Simulation summary

[DFT (LDA)] PdSe2Br6 (#2), at 4 GPa: volume per atom = 23.7 Å³/atom
[DFT-r2SCAN] In2O3 (#12): volume per atom = 12.2 Å³/atom [measured: In2O3 (R-3c): volume 12.61 Å³/atom (diffraction)]
[DFT-HSE06] TiZrC (#156): volume per atom = 15.2 Å³/atom
[DFT-r2SCAN] Na2LiInCl6 (#146): volume per atom = 25.2 Å³/atom
[SevenNet-0 (machine-learned potential)] Al5As3O3 (#25): volume per atom = 20.0 Å³/atom
[PET-OMAD-S (machine-learned potential)] K4CdAs2 (#166): volume per atom = 37.4 Å³/atom [measured: volume 38.42 Å³/atom (diffraction)]
[PET-OMat-S (machine-learned potential)] BaPdP (P-6m2): volume per atom = 24.9 Å³/atom
[revM06] CsLaTl2I6 (#146) (remark: doubtful: it relaxed to a cell whose proportions differ from the given one's by over 8%): volume per atom = 51.9 Å³/atom